Simulation summary

When Sc4GeTe3 in Pm-3m (+2% biaxial strain in the (001) plane) is calculated with DFT (PBEsol), the density of electronic states g(E) within roughly 0.2 eV on either side of the Fermi level is 0.464 states/eV per atom, the strain-induced change in total energy is 9.774 meV/atom and the mean in-plane stress σ_∥ (positive = tensile) is 3.415 GPa.

We ran DFT (r2SCAN) on Ti2S in P63/mmc (on the lattice of Hf2S) and found that its density of electronic states g(E) within roughly 0.2 eV on either side of the Fermi level is 0.920 states/eV per atom.

When rhombohedral Pt3HgMgSi in No. 160 is calculated with DFT (PBEsol), the density of electronic states g(E) within roughly 0.2 eV on either side of the Fermi level is 0.190 states/eV per atom.

When tetragonal Ga5RhU in No. 123 (+2.4% uniaxial deformation along [100], cell otherwise fixed) is calculated with hybrid DFT (HSE06), the density of electronic states g(E) within roughly 0.2 eV on either side of the Fermi level is 0.416 states/eV per atom, the strain-induced change in total energy is 5.168 meV/atom and the tension-positive uniaxial stress is 4.471 GPa.

We ran SG4 on CsCl-type InRh and found that its density of electronic states g(E) within roughly 0.2 eV on either side of the Fermi level is 0.608 states/eV per atom and its average v_F is 3.773 10⁵ m/s.

We ran DFT (r2SCAN) on Cu2AsCl in P3m1 (at 4.5 GPa) and found that its density of electronic states g(E) within roughly 0.2 eV on either side of the Fermi level is 0.363 states/eV per atom and its average v_F is 5.118 10⁵ m/s.

We ran mBEEF on LaPd2Sb in Fm-3m and found that its density of electronic states g(E) within roughly 0.2 eV on either side of the Fermi level is 0.344 states/eV per atom and its average v_F is 5.629 10⁵ m/s.

We ran DFT (PBEsol) on tetragonal V4W in No. 87 (-1% isotropic strain within the (001) plane) and found that its density of electronic states g(E) within roughly 0.2 eV on either side of the Fermi level is 1.377 states/eV per atom, its strain-induced change in total energy is 3.166 meV/atom and its mean in-plane stress σ_∥ (positive = tensile) is -3.637 GPa.

When CaNiO2 in P4/mmm is calculated with DFT (LDA), the density of electronic states g(E) within roughly 0.2 eV on either side of the Fermi level is 0.703 states/eV per atom and the spin polarization ratio near the Fermi energy is -43.56 %.

We ran mBEEF on orthorhombic MoNbB2 in No. 38 (in the CrMoB2 lattice) and found that its density of electronic states g(E) within roughly 0.2 eV on either side of the Fermi level is 0.320 states/eV per atom and its average v_F is 6.574 10⁵ m/s.

When hexagonal RhCrAs in No. 189 (↑↑↓) is calculated with hybrid DFT (HSE06), the density of electronic states g(E) within roughly 0.2 eV on either side of the Fermi level is 0.219 states/eV per atom, the spin polarization ratio near the Fermi energy is 3.76 % and the largest local spin magnetic moment μ_spin is 3.703 μB. In experiments on RhCrAs (P-62m), the ordered moment is 2.21 μB (for Cr, 3.5 K, neutron powder diffraction).

We ran hybrid DFT (HSE06) on trigonal TaHf5SiC3 in No. 156 and found that its density of electronic states g(E) within roughly 0.2 eV on either side of the Fermi level is 0.267 states/eV per atom.

We ran r2SCAN+rVV10 on orthorhombic RuOCl2 in No. 71 and found that its density of electronic states g(E) within roughly 0.2 eV on either side of the Fermi level is 0.240 states/eV per atom and its average v_F is 7.349 10⁵ m/s.

We ran DFT (r2SCAN) on V5In in Cmmm and found that its density of electronic states g(E) within roughly 0.2 eV on either side of the Fermi level is 0.748 states/eV per atom, its arithmetic mean of the Voigt and Reuss shear moduli is 76.80 GPa, its polycrystalline Young's modulus (Hill) is 200.1 GPa, its VRH Poisson's ratio is 0.303, its polycrystalline longitudinal sound velocity is 6.200 km/s and its aggregate shear-wave velocity V_S is 3.298 km/s.

We ran DFT (r2SCAN) on cubic CoIr7 in No. 225 and found that its density of electronic states g(E) within roughly 0.2 eV on either side of the Fermi level is 0.826 states/eV per atom, its spin polarization ratio near the Fermi energy is -5.90 %, its arithmetic mean of the Voigt and Reuss shear moduli is 221.5 GPa, its polycrystalline Young's modulus (Hill) is 548.7 GPa, its elastic constant C11 is 574.5 GPa and its elastic constant C12 is 237.7 GPa.

When tetragonal Rh6NbTa in No. 123 is calculated with DFT (PBEsol), the density of electronic states g(E) within roughly 0.2 eV on either side of the Fermi level is 0.530 states/eV per atom.

We ran DFT (r2SCAN) on tetragonal Co5NbTi4 in No. 123 (-1.6% isotropic strain within the (100) plane) (remark: doubtful) and found that its density of electronic states g(E) within roughly 0.2 eV on either side of the Fermi level is 0.642 states/eV per atom, its spin polarization ratio near the Fermi energy is 40.55 % and its largest local spin magnetic moment μ_spin is 1.402 μB.

We ran hybrid DFT (HSE06) on orthorhombic InPd4Ni in No. 65 and found that its density of electronic states g(E) within roughly 0.2 eV on either side of the Fermi level is 0.270 states/eV per atom, its spin polarization ratio near the Fermi energy is -1.25 % and its largest local spin magnetic moment μ_spin is 0.995 μB.

When FeB-type titanium monosilicide in No. 62 (+6.75% shear, axes [001] and [010]) is calculated with AM05, the density of electronic states g(E) within roughly 0.2 eV on either side of the Fermi level is 0.325 states/eV per atom.

When AgNiS2 in P63/mmc is calculated with PBEsol+SOC (remark: doubtful), the density of electronic states g(E) within roughly 0.2 eV on either side of the Fermi level is 0.608 states/eV per atom.

We ran HISS on monoclinic In4CuAg in No. 12 and found that its density of electronic states g(E) within roughly 0.2 eV on either side of the Fermi level is 0.282 states/eV per atom.

When YRu2GeP in I4mm is calculated with HISS, the density of electronic states g(E) within roughly 0.2 eV on either side of the Fermi level is 0.254 states/eV per atom.

We ran DFT (PBEsol) on PdPt5 in C2/m (on the lattice of CoPt5) and found that its density of electronic states g(E) within roughly 0.2 eV on either side of the Fermi level is 1.698 states/eV per atom.

When tetragonal Cu2Y2Li in No. 127 is calculated with r2SCAN+rVV10 (remark: doubtful), the density of electronic states g(E) within roughly 0.2 eV on either side of the Fermi level is 0.804 states/eV per atom.